We ran r²SCAN on Zr8Ge7MoO32 (I-4) and found that its formation enthalpy is -2.79 eV/atom.

We ran r²SCAN on ErSm₃O₆ (R3̄, rhombohedral) and found that its density ρ is 7.50 g/cm³ and its decomposition energy (negative if stable) is 0 meV per atom.

We ran HSE06 on Ti₃Mg₂O₈ (P6₃mc, hexagonal) and found that its theoretical lowest direct bandgap is 4.51 eV.

When ZrTiS6 (Pm) is calculated with r²SCAN+rVV10, the net magnetic moment μ is 0.00 μB/atom.

When Na2Sn(SO4)2 (R-3m) is calculated with r²SCAN, the volume per atom is 12.2 Å³/atom.

We ran r²SCAN on a single thallium impurity atom in Hf₃Si₂ (P4/mbm, tetragonal) and found that its enthalpy of solution of Tl substituting for Si is 1.58 eV, its solution energy of Tl on the Si site at saturation is 1.58 eV, its change in supercell volume on replacing one silicon atom with thallium is 11.5 Å^3 and its Tl–vacancy binding energy for Tl on the Si site is 0.54 eV.

When V₂CAs MAX phase is calculated with r²SCAN, the G is 130 GPa and the Young's modulus E is 326 GPa.

When Ta27S50 (P1) is calculated with r²SCAN, the volume per atom is 19.2 Å³/atom.

We ran r²SCAN+rVV10 on neutral V_S in lithium thiogermanate (Pnma, orthorhombic) and found that its change in net spin moment caused by a single vacancy is 0.00 Bohr magnetons.

We ran HSE06 on Lu3SbO7 (Cmcm) and found that its net magnetic moment μ is 0.00 μB/atom.

In the lab, CaMgSiO4 (Pnma) shows a formation enthalpy of -2251.3 kJ/mol (monticellite, 298 K). We ran r²SCAN0 on monticellite (calcium magnesium orthosilicate) (Pnma, orthorhombic) and found that its formation enthalpy is -3.27 eV/atom.

When σ-Ta2Al (P42/mnm) is calculated with r²SCAN, the average vacancy-set energy is 2.90 eV.

Measurements on Ni(SCN)2 (C2/m) find a formation enthalpy of 22.8 kcal/mol, or 0.141 eV/atom (298 K). We ran r²SCAN+rVV10 on nickel thiocyanate (C2/m, monoclinic) and found that its formation enthalpy is 0.10 eV/atom.

When Ba2Mg5Pb3 (P-4m2) is calculated with r²SCAN, the density ρ is 5.56 g/cm³, the decomposition energy (negative if stable) is 29 meV per atom, the cohesive energy Ec is 2.53 eV/atom and the total density of states (TDOS) at EF is 0.34 per eV per atom.

We ran PBEsol on ZrSc₄N₄ (I4/m, tetragonal) and found that its net magnetic moment μ is 0.00 μB/atom.

When Bi₂TeO₆(131) (Cmce, orthorhombic) is calculated with G0W0@r²SCAN, with the vacuum from r²SCAN (remark: about 1.8 eV less on a face of like energy; the crystal distorts in a learned potential), the G0W0 electron affinity is 4.66 eV and the ionisation potential of the most stable crystal face from one-shot GW is 7.87 eV.

When IrMgF₆ (R3̄, rhombohedral) is calculated with r²SCAN, the compression modulus is 32 GPa.

We ran r²SCAN on Nb₄CrS₈ (P6₃/mmc, hexagonal) and found that its compression modulus is 83 GPa.

We ran r²SCAN on GaAc₅Te₄ (I4/m, tetragonal) and found that its density ρ is 7.54 g/cm³, its decomposition energy (negative if stable) is 4 meV per atom, its cohesive energy Ec is 4.54 eV/atom and its total density of states (TDOS) at EF is 0.40 per eV per atom.

Experimentally, HfNBr (Pmmn) has a volume of 21.12 Å³/atom (diffraction). We ran r²SCAN+rVV10 on β-hafnium nitride bromide and found that its volume per atom is 18.3 Å³/atom.

We ran r²SCAN on dolomite-type barium titanium borate and found that its lowest formation energy of an AB + BA antisite defect pair is 3.47 eV.

When K₂ZnSbS₄H (P1̄, triclinic) is calculated with r²SCAN, the net magnetic moment μ is 0.00 μB/atom.

We ran r²SCAN on Ti₂GaF₉ (P3̄m1, trigonal) and found that its formation enthalpy is -3.38 eV/atom.

When Ni₂Ta₄N(311) (Fd3̄m, cubic) (no spin) is calculated with r²SCAN, the surface energy is 3.09 J/m^2.

When the (001) surface of K2HgO2 (I4/mmm) is calculated with r²SCAN+rVV10, the depth of the valence band maximum below the vacuum level in semilocal DFT is 3.26 eV and the depth of the conduction band minimum below the vacuum level in semilocal DFT is 0.86 eV.

When Ca4Bi2O (I4/mmm) is calculated with r²SCAN, the electronic dielectric permittivity εel (r2SCAN meta-GGA) is 8.69.

We ran r²SCAN on SnZn₂S₄ (I4̄2m, tetragonal) and found that its theoretical lowest direct bandgap is 2.17 eV.

We ran r²SCAN on Co₃Zr₇(101̄0) (P6₃mc, hexagonal) (remark: on (10−10), nearest to Co and Zr) and found that its adsorption energy ΔE_ads of H₂ dissociated into neighboring fragments, calculated with r2SCAN is -1.70 eV.

We ran r²SCAN on Pd₂Se (Pnma, orthorhombic) and found that its density ρ is 9.70 g/cm³, its decomposition energy (negative if stable) is 103 meV per atom, its cohesive energy Ec is 3.75 eV/atom and its total density of states (TDOS) at EF is 0.56 per eV per atom.

We ran HSE06+D3 on Ga₂TeS₂ (I4₁md, tetragonal) and found that its theoretical lowest direct bandgap is 3.12 eV, its theoretical band gap with SOC is 2.80 eV, its density ρ is 4.50 g/cm³ and its decomposition energy (negative if stable) is -9 meV per atom.

When the (121) surface of ZrVW (Imma) is calculated with r²SCAN (remark: on (121), O nearest to V and Zr, H to W), the Ea(H₂O* dissociation, r2SCAN) is 0.17 eV and the r2SCAN transition-state energy for H₂O dissociation is -0.853 eV.

We ran r²SCAN+U, at the excited state's structure on AlSrSiN₃ (Cc, monoclinic) and found that its E_CBM − E(Ce³⁺ 5d) is 1.68 eV.